compound & space group & system & theory & remark & result & observed \\
\hline
amorphous InGaZnO4 & - & Ga atom (bonded to 4 O; 3.61 Å from the defect) at an O vacancy holding one H (charge -1; as H on metal; the missing O was bonded to 3 In and 1 Ga; nearest metals In at 1.6 Å, In at 1.8 Å, In at 2.2 Å, Zn at 3.5 Å and Ga at 3.6 Å) & HSE06 on r2SCAN geometries & such values missed their lab check; a learned potential made the glass; metals trap two of the electrons, and in HSE06 such forms are almost never as stable as charge +1 & C_Q(⁷¹Ga) -12.7 MHz & - \\
Si-Ge bond breaking by NH$_{2}$O⁻(aq) in SiGe modeled as a Si(GeH$_{3}$)(OH)$_{2}$-GeH$_{3}$ cluster & - & 3 further explicit waters, etchant at 1 mol/L, associative path & ωB97M-V/C-PCM//B3LYP-D4 & this method missed its lab check; ωB97M-V's barriers for Ge and SiGe are far above those from measured etch rates & maximum Gibbs energy rise from the reactants or any minimum to a later transition state at 25 °C 45.6 kJ/mol; per-bond log10 TST rate (rate in s⁻¹) for 1 M etchant at T = 25 °C 4.8 & - \\
NO on dehydrated amorphous SiO$_{2}$ with strained, exposed Si and 1.4 free OH/nm² & - & coverage 0.69 per nm², intact & HSE06-D3//r2SCAN+rVV10 & the same calculation in r2SCAN+rVV10 missed its lab check; one small patch, and a learned potential made the glass; the surface is metastable, as it has a lower form & E$_{slab}$+ads − E$_{slab}$ − E$_{ads}$,free -0.22 eV & - \\
bare MgO(100) surface & - & surface Mg atom (bonded to 5 O, and to O of the adsorbate; 0.1 Å above the adsorbate-free surface's top heavy atom; one of 2 alike) beside reacted HCOOH (split into CHO2 (on Mg) and H (on O)), coverage 0.71 per nm² & HSE06 ΔSCF on r2SCAN+rVV10 geometries & its calibration, in a metal, may not carry over; other products may be lower & E$_{B}$(Mg 2p3/2) (adsorbate-free surface E$_{vac}$ = 0, calibrated to one experimental line) 53.89 eV & - \\
alpha-Al2O3 & R-3c & vacancy on O's site, charge +2, no free-carrier scattering, averaged over directions & r2SCAN + T-matrix and Boltzmann transport & this method missed its lab check on dopants that give free carriers; the defect's scattering is probably a little low; a lower structure may have been missed; this charge state may not be the stable one & lattice thermal conductivity at 300 K for a defect concentration of 1 × 10¹⁷ cm⁻³ 39.5 W/m-K; lattice thermal conductivity κ$_{L}$ (300 K, 1e18 defects/cm³) 39.4 W/m-K; phonon thermal conductivity at 300 K and a defect density of 1 × 10¹⁹ cm⁻³ 38.6 W/m-K; k$_{ph}$ (300 K, defect conc. 1e20 cm⁻³) 32.7 W/m-K; 300 K lattice thermal conductivity at a defect density of 1E21 cm-3 17.7 W/m-K & - \\
AlN (wurtzite), Sc content 27.1% of cation sites & - & (0001) film at +1% biaxial strain, one quasi-random Al35Sc13N48 cell, uniform polarization reversal through the layered hexagonal structure & r²SCAN & the same calculation in r2SCAN+rVV10 missed its lab check; real films switch at far lower fields & intrinsic coercive field for forward switching, from the steepest slope of the energy path 22.5 MV/cm; E$_{c}$,int from the path's maximum slope, backward direction 22.0 MV/cm & - \\
gaseous Zn(SiCl3)Cl & - & name: chloro(trichlorosilyl)zinc & ωB97X-D3(BJ) & - & ZPE correction 0.209 eV; smallest harmonic wavenumber 51 1/cm; highest harmonic frequency ω$_{max}$ 592 1/cm & - \\
cubic GaSb & F$\bar{4}$3m & Al on Ga's site at the antiphase boundary on (110), charge 0, relative to its site in the bulk & HSE06 on r2SCAN geometries (VASP) & not checked against measurements & segregation energy at a site with 1 gallium and 3 antimony neighbours, 1.0 Å from the fault centre 0.135 eV; site energy at 3.3 Å from the fault center with 4 Sb neighbors 0.003 eV & - \\
tetragonal Pt$_{2}$Si & I4/mmm & (103) slab, outer planes as cut: Si/Pt/Pt/Si at depths of 0.0/0.4/1.3/1.8 Å, axes: 4.0 × 4.0 × 6.0 Å & RPBE//rev-vdW-DF2 & not checked against measurements & workfunction 4.72 eV & Pt2Si (I4/mmm): work function 5.17 eV (photoemission in ultrahigh vacuum) \\
bimolecular gas-phase insertion step SiH$_{2}$ + MoOCl$_{3}$ → MoO(SiH$_{2}$Cl)Cl$_{2}$ & - & - & ωB97X-D3(BJ) & - & transition-state entropy at 298 K and 1 bar (relative to the separated reactants, doublet path, step 2 of 2) -172.0 J/(mol K); zero-point contribution to the transition-state enthalpy (relative to the separated reactants, doublet path, step 2 of 2) 15.8 kJ/mol & - \\
(La, Nb) co-doped monoclinic ZrO$_{2}$ (P21/c) with 6.25% La and 6.25% Nb on the cation sites & - & clamped to the polar phase's (001) plane at 0% biaxial strain, in its own lowest orientation, one quasi-random Zr28La2Nb2O64 cell & LDA & not checked against measurements & smallest pseudocubic lattice constant 5.052 Å; b$_{pc}$ (a$_{pc}$ ≤ b$_{pc}$ ≤ c$_{pc}$) 5.231 Å; largest pseudocubic lattice parameter 5.247 Å & - \\
surface reaction SiCl* + H* → HCl* + Si* on the Co/Si-terminated CoSi(100) surface & - & - & r2SCAN+rVV10//rev-vdW-DF2 & not checked against measurements; the slab's lower magnetic state isn't used & energy change of the surface reaction, each species adsorbed on its own 0.96 eV & - \\
O at an interstitial site in amorphous Ga-Zn oxide (Ga:Zn = 2:1 at. ratio) & - & at a site where it rests at charge 0 as a peroxide ion, with O bonded to Ga at 1.86 Å, Ga at 1.92 Å, and O bonded to Ga at 2.04 Å, Zn at 2.11 Å, Fermi level at the conduction band minimum, against ½O2 & HISS & a learned potential made the glass; not checked against measurements, and a related check on crystals missed; one site in one model & defect formation energy E^f[X^q] for q = 0 1.10 eV; defect formation energy E^f[X^q] for q = -2 -3.29 eV & - \\
a-In–Ga–Zn–O with cation ratio In:Ga:Zn = 2:2:1 & - & O atom (bonded to 1 In and 2 Ga; 3.62 Å from the defect) at interstitial H (charge +1; as a hydroxyl; nearest metals Ga at 2.3 Å, Zn at 2.5 Å, Zn at 2.9 Å, In at 3.0 Å and In at 3.1 Å) & LAK on r2SCAN geometries & such values missed their lab check; a learned potential made the glass; the sign means little, as η is near 1 & C_Q (e²qQ/h) of ¹⁷O -3.76 MHz & - \\
zinc-blende GeSi & F-43m & Ga on Si's site, ordered model, charge -1, no free-carrier scattering, 1e20 defects/cm³, 300 K, relaxation-time approximation & HSE06 (partly with r2SCAN force constants) + T-matrix and Boltzmann transport & the same calculation in r2SCAN missed its lab check on dopants that give free carriers; the real, disordered material conducts heat much less well & phonon frequency at 50% thermal conductivity accumulation 1.7 THz; phonon MFP at 50% thermal conductivity accumulation 890 nm & - \\
an N dangling bond (backed by two Si) with added H near the interface of SiO2 on Si3N4 (model 2) & - & 1.2 Å into the amorphous Si3N4 from interface 2 & r²SCAN & one site in one model; a lower structure may be missing; not checked against measurements & hydrogen binding energy (positive when bound, relative to the free atom) for a charge-conserving reaction at q = +1 3.35 eV; hydrogen binding energy (positive when bound, relative to the free atom) for a charge-conserving reaction at q = 0 4.95 eV; hydrogen binding energy (positive when bound, relative to the free atom) for E$_{F}$ at the top of the valence band of amorphous Si$_{3}$N$_{4}$ 4.95 eV; detachment energy of hydrogen as a free atom when the Fermi level lies at midgap of amorphous Si$_{3}$N$_{4}$ 4.18 eV; energy required to remove the H atom to a free atom, with the Fermi level at the CBM of amorphous Si$_{3}$N$_{4}$ 2.41 eV & - \\
a-In–Ga–Zn–O with cation ratio In:Ga:Zn = 2:1:1 & - & In atom (bonded to 5 O; 3.17 Å from the defect) at interstitial H (charge +1; as a hydroxyl; nearest metals Ga at 2.3 Å, Zn at 2.5 Å, In at 2.7 Å, Ga at 2.7 Å and Zn at 2.8 Å) & LAK on r2SCAN geometries & such values missed their lab check, which had only other elements; a learned potential made the glass & ¹¹⁵In quadrupolar coupling constant C_Q 153 MHz & - \\
orthorhombic SrNi$_{5}$P$_{3}$ & Cmcm & r2SCAN structure, axes a < c < b & PBEsol & - & ⟨v$_{F}$⟩ 2.91 ×10⁵ m/s & - \\
a-In–Ga–Zn–O with cation ratio In:Ga:Zn = 3:2:1 & - & 10 O atoms (those within 4 Å of the defect) at an O vacancy (charge 0; the missing O was bonded to 2 In and 1 Zn; nearest metals In at 1.6 Å, In at 2.3 Å, Ga at 2.8 Å, Zn at 2.9 Å and Ga at 3.4 Å) & r²SCAN & not checked against measurements; a learned potential made the glass & initial-state contribution to the mean oxygen 1s binding-energy shift from the same atoms in the absence of the defect 0.12 eV & - \\
fluorinated ($\bar{1}$11) surface of monoclinic HfO$_{2}$ with 18.3 F atoms per nm² & - & surface Hf atom (bonded to 3 O and 4 F, and to O of the adsorbate; 2.1 Å below the adsorbate-free surface's top heavy atom) beside intact adsorbed HCOOH, coverage 0.76 per nm² & r2SCAN+rVV10 & the surface is metastable, as it has a lower form; a bond of the surface opens & length of the shortest hafnium–oxygen bond 1.96 Å; max. Hf-O bond distance 2.30 Å; length of the shortest hafnium–fluorine bond 2.05 Å; max. Hf-F bond distance 2.39 Å; Hf–O bond length to the adsorbate 2.20 Å & - \\
one Ir ad-atom on Ir(111) covered by 1.0 ML of pseudomorphic Pt & - & - & PBEsol & the same calculation in r2SCAN+rVV10 missed its lab check on metal adatoms; functionals disagree on its spin; the added element's arrangement is assumed & adatom adsorption energy, E$_{ads}$ = E(slab+atom) − E(slab) − E(atom) -5.069 eV & - \\
a-In–Ga–Zn–O with cation ratio In:Ga:Zn = 1:1:2 & - & In atom (neighbours O at 2.13, 2.14, 2.16, 2.19, 2.25 and 2.39 Å; nearest metal In at 2.98 Å; 5.56 Å from the defect) at an O vacancy holding one H (charge 0; as H on metal; the missing O was bonded to 1 In and 2 Zn; nearest metals Zn at 1.8 Å, Zn at 2.2 Å, Zn at 2.8 Å, In at 3.0 Å and Zn at 3.3 Å) & LAK on r2SCAN geometries & not checked against measurements; a learned potential made the glass; it may ionize in a larger cell; the isotropic part lacks core polarization; this form is never the stable one in HSE06 & isotropic hyperfine parameter a for In-115 167 MHz; ¹¹⁵In A-tensor principal value (smallest by absolute value) 163 MHz; principal hyperfine parameter A$_{ii}$ of ¹¹⁵In (second largest in magnitude) 163 MHz; principal ¹¹⁵In hyperfine coupling constant of greatest magnitude 173 MHz & - \\
Sc-substituted rutile TiO$_{2}$ (8-f.u. supercell, 2 Sc_Ti, 1 oxygen vacancy) & - & lowest arrangement found, (101) film clamped to the lattice of MoO2, space group P1, the ideal rutile cell's axes & PBEsol & not checked against measurements; undoped rutile TiO2 comes out much too soft; includes local shifts around the defects & average a-axis polar displacement of titanium atoms 0.059 Å; mean polar off-centring of titanium along the b axis 0.071 Å; polar displacement parallel to c averaged over titanium sites 0.000 Å; ionic dipole moment per unit volume from formal charges 8.2 μC/cm² & - \\
uncovered Ru(0001) compared with a SiOCH surrogate, methylated amorphous SiO$_{2}$ carrying 2.8 Si-bound CH$_{3}$ and 1.4 OH per nm² & - & initial uptake of bis(ethylcyclopentadienyl)ruthenium after the inhibitor benzaldehyde (100 Pa; a full layer wherever it stays), precursor at 10 Pa & transition-state theory on r2SCAN+rVV10 (no better than guessing on published processes) & this method missed its lab check on sticking probabilities; first steps on ideal surfaces, not a film's selectivity; one patch of a glass that a learned potential made; the limits are for a further step that takes 1 s or no time; the slab may have a lower form; this approach missed its lab check on selectivity; uptake on Ru(0001) is rough; uptake on SiOCH is rough & lower estimate of log10 of the relative uptake rate, Ru(0001) vs. SiOCH, at T = 150 °C 2.3; upper bound on log10 of the uptake-rate ratio, Ru(0001) to SiOCH, at 150 °C 6.2 & - \\
the gas-phase reaction CH3C(CH2)CH3 → CH3CCH2 + CH3 & - & - & PBE0-D3(BJ) & not checked against measurements & ΔH_298K of reaction 404.3 kJ/mol; molar reaction entropy at 298 K, 1 bar 177 J/(mol K) & - \\
Y-doped polar orthorhombic ZrO$_{2}$ (Pca2₁) with Y on 6.25% of cation sites and charge-compensating vacancies on 1.56% of O sites & - & (111) film at -3% biaxial strain, one quasi-random Zr30Y2O63 cell, single domain, axis 1 the long one and 3 along the polarization as counted from fluorite & r²SCAN & not checked against measurements & elastic stiffness constant C$_{44}$ 75 GPa; elastic stiffness constant C$_{55}$ 70 GPa; elastic stiffness constant C$_{66}$ 109 GPa & - \\
ZnO (wurtzite), Ca content 8.33% of cation sites & - & (0001) film at -2% biaxial strain, one quasi-random Zn44Ca4O48 cell & r2SCAN+rVV10 & - & mass density ρ 5.550 g cm⁻³; effective polar phonon frequency perpendicular to the c axis 411 1/cm; effective polar-mode frequency along the c-axis 399 1/cm & - \\
amorphous Ga-Zn oxide (Ga:Zn = 1:1) & - & Zn atom (neighbours O at 1.94, 1.95 and 2.03 Å; H at 1.61 Å; nearest metal Ga at 3.05 Å; 1.61 Å from the defect) at an O vacancy holding one H (charge +1; as H on metal; the missing O was bonded to 2 Ga and 1 Zn; nearest metals Zn at 1.9 Å, Ga at 2.1 Å, Ga at 2.2 Å, Ga at 3.2 Å and Zn at 3.2 Å) & LAK ΔSCF on r2SCAN geometries & not checked against measurements; a learned potential made the glass; without the cell's charged background, about 0.2 eV higher per unit of positive charge & Zn 2p BE shift vs. mean Zn BE of the defect-free film -0.05 eV & - \\
a Si dangling bond (backed by three Si) near the interface of HfO2 on Si(001) & - & 0.7 Å into the Si from interface 2, the lower (001) face of Si against HfO2, total charge 0, reaction: Si-H → bare Si + H in a nearby bond & HISS & one path at one site in one model; the atom ends bonded to another, not bare; the products have a lower arrangement; the same calculation in HSE06 missed its lab check & reverse reaction barrier 0.65 eV; E$_{FS}$ − E$_{IS}$ 1.45 eV & - \\
ZnO & - & Se substitutional on O (SeO), neutral, 1e20 defects/cm³, averaged over directions & PBEsol (partly with r2SCAN force constants) + T-matrix and Boltzmann transport & the same calculation in r2SCAN missed its lab check & 200 K lattice thermal conductivity 44.3 W/m-K; 400 K lattice thermal conductivity 22.5 W/m-K; 600 K lattice thermal conductivity 14.7 W/m-K & - \\
Cl at O's lattice site in an m-HfO$_{2}$(001) stack between Ti$_{3}$AlC(001) electrodes & - & 2.2 Å from the electrode's outer plane at interface 1, at a site bonded to 2 Hf + 1 Ti, 7.5×10¹³ per cm² & LAK & one site in one model; the defect moves or rebonds away from this site & number of electrons transferred from the defect to the electrode (Bader) 0.07; net Bader charge of the Cl atom -0.94 e & - \\
surface dissociation step AlH$_{2}$F* + * → AlHF* + H* on Al/Co-terminated CoAl(110) & - & - & harmonic transition-state theory on RPBE//rev-vdW-DF2 & - & log10(k$_{1}$/s⁻¹), forward step, T = 200 °C 13.0; log10(k$_{1}$/s⁻¹), forward step, T = 300 °C 13.1; log10(k$_{1}$/s⁻¹), forward step, T = 400 °C 13.1; base-10 logarithm of the per-site reverse rate constant in s⁻¹ at 300 °C and unit coverages 11.6; log₁₀ of the surface reaction probability per collision from the gas phase at 300 °C 0.0 & - \\